Q: What does r²SCAN+rVV10 give for CsErS2 (cesium erbium sulfide) (P6_3/mmc, #194)?
A: The electron density-of-states effective mass is 1.1 mₑ, the N_c at 300 K is 3e+19 cm⁻³, the energy separation between the two lowest conduction bands is 0.36 eV, the effective mass (holes) is 1.2 mₑ, the m_dh* is 3.6 mₑ and the effective DOS N_v (T = 300 K) is 1.7e+20 cm⁻³.

Task: estimate the r2SCAN meta-GGA result for RaAl2O7B2 (R32, #155).
Answer: average volume of radium atoms by Bader partitioning 27.5 Å³, average volume of aluminum atoms by Bader partitioning 3.5 Å³, average volume of boron atoms by Bader partitioning 1.6 Å³ and average volume of oxygen atoms by Bader partitioning 18.4 Å³

Q: What does r2SCAN meta-GGA give for intermetallic Ca4RhBi (C2/c, #15)?
A: The Rh atomic magnetic moment μ(Rh) is 0.05 Bohr magnetons.

Task: estimate the r²SCAN+rVV10 result for SnSb2O3Br2 (P2_1/m, #11).
Answer: distance between the nearest antimony and oxygen atoms 1.95 Å, distance between the nearest tin and oxygen atoms 2.17 Å and distance between the nearest tin and bromine atoms 2.77 Å

Task: estimate the r2SCAN meta-GGA result for BaMoCoP2 (barium molybdenum cobalt phosphide) (I-4m2, #119).
Answer: distance between the nearest cobalt and phosphorus atoms 2.34 Å, distance between the nearest molybdenum and phosphorus atoms 2.34 Å and distance between the nearest barium and phosphorus atoms 3.39 Å

Q: What does r²SCAN+U give for Cu2NiO4 (I41/a)?
A: The Cu 3d electron count per atom (filled states) is 9.1, the normalized first moment of the occupied Cu 3d projected density of states about the VBM is -4.49 eV, the Ni 3d electron count per atom (filled states) is 8.1, the normalized first moment of the occupied Ni 3d projected density of states about the VBM is -3.05 eV, the O 2p electron count per atom (filled states) is 5.0 and the normalized first moment of the occupied O 2p projected density of states about the VBM is -3.25 eV.

Q: What does HSE06 hybrid DFT give for Hg2C2S3I4 (P2_1/c, #14)?
A: The theoretical smallest direct band-gap energy E_g,dir is 2.54 eV, the theoretical band gap in the presence of spin-orbit coupling is 2.36 eV and the theoretical smallest direct gap including spin–orbit coupling (SOC) is 2.36 eV.

Task: estimate the r2SCAN meta-GGA result for Ba2CuIO6 (I4/mmm).
Answer: mean net atomic charge of Ba from Bader analysis 1.61 e, mean net atomic charge of Cu from Bader analysis 1.01 e, mean net atomic charge of I from Bader analysis 3.23 e and mean net atomic charge of O from Bader analysis -1.24 e

Q: What does r2SCAN meta-GGA give for intermetallic Ni2CuZn8 (C2/m, #12)?
A: The imaginary part of the interband dielectric function at 3 eV is 13 and the imaginary part of the interband dielectric function at 5 eV is 6.3.

Q: What does r²SCAN+U shifted to the HSE06 gap give for Tl2Ni3F8 (thallium nickel fluoride) (C2/m, #12)?
A: The threshold energy for direct absorption of 1 per micrometer is 4.97 eV, the theoretical onset–gap separation (E_onset − E_gap) is 0.26 eV, the threshold energy for direct absorption of 10 per micrometer is 5.30 eV, the absorption coefficient at 589 nm from direct transitions is 0.00 per μm and the η_max of an ideal 0.5 μm thick solar cell (direct transitions only) is 0.0 %.

Q: What does r²SCAN+U shifted to the HSE06 gap give for Na3Co5O10 (Cm)?
A: The theoretical onset–gap separation (E_onset − E_gap) is 0.00 eV, the threshold energy for direct absorption of 10 per micrometer is 2.75 eV, the absorption coefficient at 589 nm from direct transitions is 0.00 per μm and the η_max of an ideal 0.5 μm thick solar cell (direct transitions only) is 8.6 %.

Task: estimate the r2SCAN meta-GGA result for Rb2Cm3O6 (C2/m, #12).
Answer: theoretical band gap E_g of the nonmetallic spin channel 4.54 eV

Task: estimate the r2SCAN meta-GGA result for intermetallic Pt4AuZn10 (R-3m, #166).
Answer: plasma frequency 6.55 eV, rms band velocity at the Fermi level 10.4 ×10⁵ m/s, interconnect figure of merit ρλ 12.7 ×10⁻¹⁶ Ω m², ħω_p,min 5.29 eV, largest principal plasma frequency 7.09 eV and ρλ product along the best axis 11.1 ×10⁻¹⁶ Ω m²

Task: estimate the r²SCAN+rVV10 result for RbAcAu2Sb2 (rubidium actinium gold antimonide) (P-3m1, #164).
Answer: mean net atomic charge of Rb from Bader analysis 0.77 e, mean net atomic charge of Ac from Bader analysis 1.85 e, mean net atomic charge of Au from Bader analysis -0.84 e and mean net atomic charge of Sb from Bader analysis -0.47 e

Q: What does r2SCAN meta-GGA give for intermetallic ScMnRh2 (Fm-3m, #225)?
A: The magnetic moment is 1.12 μ_B/atom.

Task: estimate the r²SCAN+rVV10 result for BaSc2Sb2 (barium scandium antimonide) (I4/mmm, #139).
Answer: unscreened intraband plasma energy 2.44 eV, unscreened plasma energy (minimum over polarisation directions) 2.25 eV, lowest plasmon frequency 12.60 eV, solar absorptivity of the opaque material 66 %, luminous transmittance of a 10 nm thick film 42 % and energy width ΔE of the hyperbolic window 0.00 eV

Q: What does r²SCAN+rVV10 give for (H3O)ReO4 (P-1)?
A: The m_e* (11° from [110]) is 2.8 mₑ and the m_e* (15° from [1−10]) is 3.3 mₑ.

Task: estimate the r2SCAN meta-GGA result for intermetallic BaAg4Al (P-6m2, #187).
Answer: reflectance dip wavelength 460 nm and R_min at the reflectivity dip 42 %

Task: estimate the r2SCAN meta-GGA result for PdSc2NpO8 (palladium scandium neptunium oxide) (Cmmm, #65).
Answer: effective hole mass parallel to a 1.2 mₑ, effective hole mass along the crystallographic c axis 3.1 mₑ and hole effective mass along [010] 4.9 mₑ

Q: What does r2SCAN meta-GGA give for InF3 (Im-3)?
A: The volume per atom is 16.1 Å³ per atom.
In experiments on InF3 (R-3c), the volume is 15.19 Å³/atom (diffraction).

Q: What does r²SCAN+rVV10 give for KTbHgBr6 (potassium terbium mercury bromide) (P-31c, #163)?
A: The ΔE_f is -1.55 eV atom⁻¹.

Task: estimate the r²SCAN+U+rVV10 result for (NH4)3KCu2Cl8·4H2O (P-4).
Answer: magnitude of the Cu quadrupole coupling constant 85.5 MHz and highest-frequency Cu NQR line 43.0 MHz

Task: estimate the r2SCAN meta-GGA result for Li4IrO5 (I4/m).
Answer: electron density-of-states effective mass 12 mₑ, N_c at 300 K 1.1e+21 cm⁻³, E(next same-spin CB) − E(lowest CB) 0.00 eV, effective mass (holes) 7.1 mₑ, m_dh* 15 mₑ and effective DOS N_v (T = 300 K) 1.5e+21 cm⁻³

Q: What does r2SCAN meta-GGA give for intermetallic MnNi5Al4 (P4/mmm, #123)?
A: The imaginary part of the interband dielectric function at 0.5 eV is 42, the imaginary part of the interband dielectric function at 0.75 eV is 19, the imaginary part of the interband dielectric function at 1 eV is 21, the imaginary part of the interband dielectric function at 1.25 eV is 16, the imaginary part of the interband dielectric function at 1.5 eV is 10 and the imaginary part of the interband dielectric function at 2 eV is 8.7.